| compound | space group | case | functional | average volume per atom [Å3/atom] | expt. |
|---|---|---|---|---|---|
| K4ZnP2 | R-3m | +1% biaxial strain parallel to (0001) | GGA-PBEsol | 34 | unstrained K4ZnP2 (R-3m): volume = 34.53 Å³/atom (diffraction) |
| WMoN2 | P3m1 | -2% biaxial strain parallel to (0001) | PET-OMat-S (machine-learned potential) | 10 | - |
| Pt2NCl | P4_2 | +0.5% biaxial strain parallel to (001) | PET-OMat-S (machine-learned potential) | 21 | - |
| 1T-TiS2 | P-3m1 | +1% biaxial strain parallel to (0001) | r2SCAN+rVV10 | 20 | unstrained TiS2 (P-3m1): volume = 19.14 Å³/atom (diffraction) |
| GeBi2Te4 | R3m | - | r2SCAN+rVV10 | 33 | GeBi2Te4 (R-3m): volume = 29.61 Å³/atom (diffraction) |
| GaAlNSb | R3m | pressure: 4 GPa | PET-OMat-S (machine-learned potential) | 17 | - |
| Li2TaPO6 | P4/m | - | PET-OMAD-S (machine-learned potential) | 9 | - |
| InBNP | P3m1 | -2.4% biaxial strain parallel to (0001) | PET-MAD-S 1.6+D3(BJ) (machine-learned potential) | 13 | - |